PBE gives VSi4C5 [R3m] a mass per unit volume of 3.456 g/cm3, an average nearest-neighbour interatomic distance of 1.900 Å, a cell length a of 3.099 Å, a length of lattice vector c of 38.71 Å and a ⟨d_NN⟩ (V site, 4-fold coordination) of 1.967 Å.
r²SCAN predicts that Ti5V3Si8 [Cmmm] has a cell length a of 8.458 Å, a b-axis length of 14.96 Å, a length of lattice vector c of 3.495 Å, a mass per unit volume of 4.632 g/cm3, an average nearest-neighbour interatomic distance of 2.537 Å and a minimum first-shell distance around Si of 2.507 Å.
MACE-MPA-0 (machine-learned potential) gives alpha′-Ag3In [Pm-3m] (+3% uniaxial strain along [001]) a lowest Γ-point phonon frequency excluding acoustic modes (imaginary reported as negative) of 75.44 cm⁻¹.
LDA gives NaTaSO2 [P4/mmm] a bulk modulus B_0 of 161 GPa.
vdW-DF-cx predicts that WVS3Se [P3m1] (+1.6% biaxial strain in the (0001) plane) has a net magnetic moment μ of 0.12 μB/atom.
PBEsol predicts that Sr3Co2O5Cl2 [I4/mmm] (-2% biaxial strain in the (001) plane) has an ε_zz (z normal to the (001) plane) of 3.439 %.
HSE06@PBE predicts that potassium hexabromotellurate(IV) (K2TeBr6) [P4/mnc] has a calculated minimum direct band gap of 3.120 eV.
r2SCAN+D3(BJ) predicts that a two-dimensional (2D) nanosheet of ZrSnTe4 (+0.8% biaxial strain in its plane) has a WF of 5.51 eV.
PBE gives Ga4Ge3 [C2/m] a mass per unit volume of 5.846 g/cm3, an average nearest-neighbour interatomic distance of 2.739 Å, a cell length a of 12.03 Å, a b-axis length of 4.123 Å, a length of lattice vector c of 6.407 Å and a β (conventional cell) of 117.3 deg.
r²SCAN predicts that SbFeO2F2 [C2/c] (-1% biaxial strain in the (100) plane) has a cell length a of 11.91 Å, a b-axis length of 4.928 Å, a length of lattice vector c of 5.435 Å, a mass per unit volume of 5.314 g/cm3, an average nearest-neighbour interatomic distance of 1.963 Å and a minimum first-shell distance around F of 1.968 Å. Measurements on SbFeO2F2 (C2/c) find a = 11.913, b = 4.96, c = 5.5 Å (single crystal, 293 K, single-crystal X-ray diffraction, on the paper's own axes).
MACE-MPA-0 (machine-learned potential) gives Hf2Ir3Pt3B2 [P4mm] (remark: without LO-TO splitting) a highest optical phonon frequency at Γ of 683 cm⁻¹.
PET-OMat-S (machine-learned potential) gives dipotassium hexabromoosmate (K2OsBr6) [Fm-3m] (+2% uniaxial strain along [001]) an E_strain of 0.422 meV atom⁻¹ and a σ_uniaxial (tensile > 0) of 0.202 GPa.